Task: estimate the PBEsol+DMFT result for hexagonal CrPd₃Cu₃(0001) surface in P6₃/m, No. 176 (4.4 Å film) (remark: not the ground state).
Answer: calculated Eg 0.00 eV

Q: What does HSE06 give for orthorhombic Sr₂OSe in Cmcm, No. 63?
A: The calculated Eg is 2.87 eV.

Q: What does BEEF-vdW give for monoclinic Ir₂Co₂NiAl₅ in P2/m, No. 10?
A: The calculated Eg is 0.00 eV.

Q: What does r²SCAN give for Tl2Cu2HfSe4 in C2/m?
A: The calculated Eg is 0.41 eV.

Q: What does TM give for hexagonal Sc₄C₂SbTe(112̄0) surface in P6̄m2, No. 187 (6.9 Å film)?
A: The calculated Eg is 0.64 eV.

Task: estimate the HISS result for a thin (101̄0)-oriented layer of WCr₂ (about 8 Å thick, with V for the outermost Cr).
Answer: calculated Eg 0.00 eV

Q: What does HSE06 give for the (001) surface of Hf2Ti2N3 in C2/m (10.1 Å film)?
A: The calculated Eg is 0.00 eV.

Task: estimate the HSEsol result for a thin (100)-oriented layer of CsAgBr₂ (about 10 Å thick, with Au for the outermost Ag).
Answer: calculated Eg 3.48 eV

Task: estimate the HSE06 result for tetragonal Li₄La₃SbO₈ in I4mm, No. 107.
Answer: calculated Eg 1.27 eV

Task: estimate the HSEsol result for monoclinic CsMgTlTe₂(010) surface in C2/m, No. 12 (4.7 Å film).
Answer: calculated Eg 2.82 eV

When bulk UBi2 (P4/nmm) is measured, the band gap is 0 eV (a metal, no gap).
Task: estimate the PBEsol+SOC result for tetragonal UBi₂(100) surface in P4/nmm, No. 129 (4.4 Å film) (remark: not the ground state).
Answer: calculated Eg 0.00 eV

Task: estimate the HISS result for tetragonal Fe₅GaAl₄ in P4/mmm, No. 123.
Answer: calculated Eg 0.00 eV

Q: What does HSE06 give for orthorhombic Cu₂InSn(100) surface in Pmmn, No. 59 (6.1 Å film)?
A: The calculated Eg is 0.00 eV.

Q: What does PBEsol give for rhombohedral Ta₄C₂N(112̄0) surface in R3̄m, No. 166 (7.8 Å film)?
A: The calculated Eg is 0.00 eV.

Q: What does HSE06 give for tetragonal FeIr₂Pt(100) surface in I4̄m2, No. 119 (5.7 Å film)?
A: The calculated Eg is 0.00 eV.

Measurements on bulk HgSe (F-43m) find a band gap of 0.0 eV (zero-gap material).
Task: estimate the HSE06 result for orthorhombic HgSe(100) surface in Pmn2₁, No. 31 (3.9 Å film).
Answer: calculated Eg 1.74 eV

Q: What does HSE06 give for a thin (101̄0)-oriented layer of Fe₂Ge (about 11 Å thick, with Pt for the outermost Fe)?
A: The calculated Eg is 0.00 eV.

Task: estimate the HSE12s result for tetragonal YIrSi₃ in I4mm, No. 107.
Answer: calculated Eg 0.00 eV

Q: What does HSE06 give for rhombohedral Sc₄Ni₂ZnGa(101̄0) surface in R3̄m, No. 166 (6.6 Å film)?
A: The calculated Eg is 0.00 eV.

Task: estimate the HSE06 result for Cd8Zn2SeS7Te2 in C2.
Answer: calculated Eg 1.31 eV

Q: What does PBEsol give for cubic TiVRuSn(110) surface in F4̄3m, No. 216 (4.4 Å film)?
A: The calculated Eg is 0.00 eV.

Q: What does PBEsol+D3(BJ) give for monoclinic In₃GaAl₈As₁₂ in Cm, No. 8?
A: The calculated Eg is 1.28 eV.

Task: estimate the HSE06 result for tetragonal NbRh₂Al in P4/mmm, No. 123.
Answer: calculated Eg 0.00 eV

Q: What does HSE06 give for orthorhombic WCl₃Br in Immm, No. 71?
A: The calculated Eg is 1.08 eV.

Q: What does rVV10 give for a freestanding sheet of orthorhombic CrSeI in Pmmn, No. 59 (2 layers) (remark: doubtful: the gap is so narrow that the bands may be crossed or inverted)?
A: The calculated Eg is 0.11 eV.

Q: What does WC give for cubic TiMnRuAl(110) surface in F4̄3m, No. 216 (8.4 Å film)?
A: The calculated Eg is 0.00 eV.

Q: What does HSE06 give for Hf6Co4SiGe5 in Cm?
A: The calculated Eg is 0.00 eV.

Q: What does HSE06 give for triclinic Zn₂Cd₄S₅Se in P1, No. 1?
A: The calculated Eg is 2.23 eV.

Q: What does PBEsol give for tetragonal LaPd₄Sn₂(101) surface in I4/mcm, No. 140 (14.6 Å film)?
A: The calculated Eg is 0.00 eV.

Task: estimate the rVV10 result for orthorhombic PuNiC₂(010) surface in Amm2, No. 38 (9.0 Å film).
Answer: calculated Eg 0.00 eV

Task: estimate the HSE06 result for a thin (001)-oriented layer of Rh₄Pd (about 14 Å thick ({110} on the underlying cubic axes)).
Answer: calculated Eg 0.00 eV

Task: estimate the HISS result for orthorhombic HfZrAs₂S₂(100) surface in Imm2, No. 44 (5.3 Å film).
Answer: calculated Eg 0.00 eV